First-principles data

orthorhombic Sr4SeTe3 (space group Cmmm, orthorhombic) / CAM-B3LYP / calculated band gap: 5.2 eV
hexagonal LuNiZn4 (space group P-6m2, hexagonal) / WC / calculated band gap: 0.0 eV
wolframite InTaO4 (space group P2/c, monoclinic), +0.5% [010] uniaxial strain / HSE06 / calculated band gap: 5.3 eV
tetragonal scheelite BiVO4, ε_biax = +3% in the (110) plane, all other strains zero / rev-vdW-DF2 / calculated band gap: 2.3 eV
trigonal BaHfP2O8 (space group P-3m1, trigonal), (0001) plane strained biaxially by +0.75% / HSE06 / calculated band gap: 6.1 eV
Er2O2S (space group P-3m1) / r2SCAN+SOC / calculated band gap: 0.0 eV
trigonal B2NP (space group P3m1, trigonal), ε_biax = +3% in the (11-20) plane, all other strains zero / HSE06 / calculated band gap: 1.3 eV
rhombohedral La2PtAl3 (space group R-3m, rhombohedral), at 2 gigapascals / HSEsol / calculated band gap: 0.0 eV
tetragonal Cd4STe3 (space group I-42m, tetragonal) / r2SCAN / calculated band gap: 1.1 eV
trigonal Ti2Si3C5 (space group P3m1, trigonal) / LDA / calculated band gap: 1.2 eV
Mg3Sb2 (space group P-3m1), +0.5% uniaxial strain along [0001] / PBEsol (remark: doubtful: the gap is so narrow that the bands may be crossed or inverted) / calculated band gap: 0.1 eV [observed: unstrained Mg3Sb2 (P-3m1): band gap = 0.8 eV]
chalcopyrite MgSiP2 (space group I-42d) / PBEsol / calculated band gap: 1.1 eV [observed: band gap = 2.34 eV (chalcopyrite, UV-vis-NIR transmittance)]
monoclinic MgCu2GeSe3Te (space group Cm, monoclinic) / r2SCAN / calculated band gap: 0.4 eV
tetragonal CoPd2Ni (space group P4/mmm, tetragonal) / LDA / calculated band gap: 0.0 eV
triclinic GaPOS3 (space group P1, triclinic), -2.4% [001] uniaxial strain / evGW@r2SCAN / calculated band gap: 5.3 eV
rhombohedral ZrSc3Mo6Cr2 (space group R3m, rhombohedral) / r2SCAN / calculated band gap: 0.0 eV
rhombohedral Sc2SrSnO6 (space group R3, rhombohedral) / HSE06 / calculated band gap: 4.9 eV
tetragonal RhCu2In (space group P4/mmm, tetragonal), +1.2% [001] uniaxial strain / TM / calculated band gap: 0.0 eV
orthorhombic BaPdBi2 (space group Cmcm, orthorhombic) / optB88-vdW / calculated band gap: 0.0 eV
monoclinic Rb2NaInCl4 (space group P2/m, monoclinic) / HSE06 / calculated band gap: 3.9 eV
trigonal Lu2AlGaW2O12 (space group P-3, trigonal) / DD-r2SCANH / calculated band gap: 5.9 eV
tetragonal PtPdSi (space group P4/nmm, tetragonal) / mBEEF / calculated band gap: 0.0 eV
Nb2CuCS2 (space group P3m1) / HSE12s / calculated band gap: 0.0 eV
La2GeTiO6 (space group R-3) / HSE12s / calculated band gap: 2.4 eV